Computed values

Compound & Symmetry & Case & measured & Theory & Remark & Result \\
\hline
PdSn & - & slab model of the (110) surface, ~10 Å thick, outermost Sn replaced by Si & - & rev-vdW-DF2 & - & density of states within about 0.2 eV of the Fermi level 0.341 states/eV per atom \\
Ge₃La₂MnRh₄ & P4̄m2 & Cᵢ⁰, pure-element reservoirs, 30-atom supercell & - & PET-OMat-S (machine-learned potential) & not the ground state & formation energy 1.50 eV \\
BiI₂O₂Y & P4mm & 2D sheet, 3 monolayers & - & HSE06+D3 & - & mean distance to the nearest neighbour 2.629 Å; height between the outermost atoms 25.12 Å; mean spacing of the layers 9.518 Å \\
Nb₂PdS₆ & C2/m & Te_S (site 2 of 3), substituted fraction x = 1/18 & - & r2SCAN+D3(BJ)-ATM & - & density of states within about 0.4 eV of the Fermi level 0.143 states/eV per atom \\
Au₂NpSi₂ & I4/mmm & - & volume = 18.44 Å³/atom (diffraction) & MACE-MPA-0 (machine-learned potential) & - & volume 18.7 Å³/atom \\
Zr8Pd5Pt3Sn2Ge2Si4 & Cm & - & - & r2SCAN0 & - & volume 19.3 Å³/atom \\
CoPt4Ni3Si8 & Pm & neutral Co-on-Pt antisite (site 4 of 4), 32-atom cell & - & vdW-DF2 & - & density of states within about 0.4 eV of the Fermi level 0.278 states/eV per atom \\
Si5Ge3Sn2 & Cm & neutral Si vacancy (site 1 of 5), 30-atom cell, from the pure elements & - & optB88-vdW & doubtful: it includes the strain energy of another functional's geometry & formation energy 1.82 eV \\